| Crystal | Symmetry | System | Method | Result | measured |
|---|---|---|---|---|---|
| Fe5B3 | I4/mcm | - | r2SCAN+DMFT at 600 K with a fixed double counting | resistivity's change with a tenth of the assumed scattering rate 13 %; paramagnet's electronic thermal conductivity at 600 K by DMFT 16.5 W/(m K) | - |
| Hf3Sc | Cmcm | - | r2SCAN | calculated band gap 0.00 eV | - |
| ordered Cd0.2Zn0.8Se0.8S0.2 | Imm2 | - | Boltzmann equation in the hybrid HSE06 | share of the lattice thermal conductivity that is tunnelling between modes at 300 K by the Boltzmann equation in HSE06 2.00 %; ratio of the best direction's lattice thermal conductivity to the worst's at 300 K by the Boltzmann equation in HSE06 1.35; lattice thermal conductivity in its worst direction at 300 K by the Boltzmann equation in HSE06 8.63 W/(m K); mean width of the phonons, as a share of their frequency, at 300 K by the Boltzmann equation in HSE06 1.10 %; mean lattice thermal conductivity in HSE06 at 300 K 10.1 W/(m K) | - |
| Th4B2C4O(111) | C2/m | - | r2SCAN | surface energy 1.31 J/m2 | - |
| In2Ca2O5 | Pnma | - | HSE06 | net moment 0.00 μB/atom | - |
| CrZnF6 | R-3 | - | r2SCAN+U | energy of formation -2.64 eV/atom | - |
| ordered AlSb0.5As0.5 | I-42d | - | r2SCAN+rVV10 | lattice thermal conductivity in its best direction at 300 K by the Boltzmann equation in r2SCAN 42.81 W/(m K) | - |
| Y6TeO12 | R-3 | - | HSE06 | calculated least direct gap 4.91 eV | - |
| Nb9O25As | I-4 | - | r2SCAN | volume 13.5 Å³/atom | - |
| VMg2BiO6 | Pnma | - | a fit to the RPA's screening (on r2SCAN's bands) | inverse range of the screening 1.32 Å⁻¹ | - |
| BeTe | F-43m | temperature: 600, bands: hse06, carriers: electrons, doping: 19 | strained cells' stresses (r2SCAN+rVV10) | longitudinal modulus, as AMSET was given it 118 GPa | - |
| Nb4ZnSi | P4/mcc | - | isotropic Eliashberg theory in PBEsol | superconducting temperature by isotropic Eliashberg theory 2.4 K | - |
| MnRaS2 | Cmcm | - | HSE06 | calculated band gap 2.98 eV | - |
| ordered SrSe0.25S0.75 | Pm-3m | - | HSE06 | calculated band gap 3.36 eV | - |
| WSeS | P-3m1 | - | HSE06 | calculated band gap 1.46 eV | WSeS (P3m1): optical gap 1.84 eV (film, 1 layer, photoluminescence band centre) |
| chalcopyrite-type SnZnP2(103) | - | - | r2SCAN | surface energy 0.91 J/m2 | - |